First-principles data

crystal	symmetry	case	measured	theory	remark	result
hexagonal antimony selenoiodide (SbSeI)	P6₃mc	-	-	r2SCANh	-	calculated lowest direct bandgap 1.722 eV
HfMo2O8	P-3m1	-3.6% biaxial strain in the (0001) plane	-	vdW-DF2	without LO-TO splitting	ω_max(Γ) 995 cm-1
cubic Ti₂RuRh	Fm3̄m	-	-	DFT (LDA)	-	electronic DOS in a window of about ±0.2 eV centered on the Fermi energy 0.869 states/eV per atom; average vF 3.370 10⁵ m/s
orthorhombic Ba₆ZrSe₅O₃	Fmm2	-	-	DFT (LDA)	-	calculated Eg 1.70 eV
cubic ZrRhBi	F4̄3m	-	-	DFT-PBEsol	doubtful	mean electronic dielectric constant ε∞ 18.84; directionally averaged long-wavelength refractive index 4.341
trigonal SrMgCd₂Zn₂	P3̄m1	-	-	HSE03	-	volume per atom 24.0 Å3/atom
tetragonal nickel germanide (NiGe)	P4/nmm	-1.5% isotropic strain within the (110) plane	unstrained NiGe (Pnma): volume 13.40 Å³/atom (diffraction)	PET-MAD-S 1.6 (machine-learned potential)	-	volume per atom 12.8 Å3/atom
MgSc3FeCo	I4/mmm	-	-	r2SCAN+rVV10	doubtful: the cells may be in different spin or electronic states, so their differences needn't come from the stated change	volume per atom 17.6 Å3/atom
monoclinic Mg₂La₂Ag₃AuGa₂	C2	-	-	SevenNet-0 (machine-learned potential)	-	Hill shear modulus 9.71 GPa; VRH-averaged elastic modulus E 27.55 GPa; Poisson's ratio (Hill) 0.419; vL (polycrystal) 3.109 km/s; polycrystalline shear wave velocity 1.158 km/s; Debye temperature from elastic constants 138.3 K
tetragonal Co₂WAl	P4/mmm	-	-	MS2	-	electronic DOS in a window of about ±0.2 eV centered on the Fermi energy 0.295 states/eV per atom; average vF 5.818 10⁵ m/s
orthorhombic CdMg₃Se₄	Pmm2	-	-	revTPSS	-	volume per atom 27.2 Å3/atom
orthorhombic Al₅N₂P₃	Imm2	-	-	PET-OMat-S (machine-learned potential)	-	Hill shear modulus 56.78 GPa; VRH-averaged elastic modulus E 145.2 GPa; Poisson's ratio (Hill) 0.279; HV (empirical estimate) 8.573 GPa; vL (polycrystal) 8.350 km/s; polycrystalline shear wave velocity 4.626 km/s
monoclinic CoAlSi	P2₁/m	-	-	DFT-PBEsol	-	electronic DOS in a window of about ±0.2 eV centered on the Fermi energy 0.481 states/eV per atom
cubic NaCu₃TiS₄	P4̄3m	-	-	HSE06+BSE	-	binding energy of the lowest Q = 0 exciton 0.556 eV; lowest dipole-allowed exciton energy 2.744 eV
tetragonal LaRhIn₅	P4/mmm	-	-	DFT-PBEsol	-	volume per atom 23.5 Å3/atom
hexagonal yttrium disilicide	-	uniaxial strain ε = +1.2% along [11̄00]	-	hybrid DFT (HSE06)	without LO-TO splitting	ω_max(Γ) 451 cm-1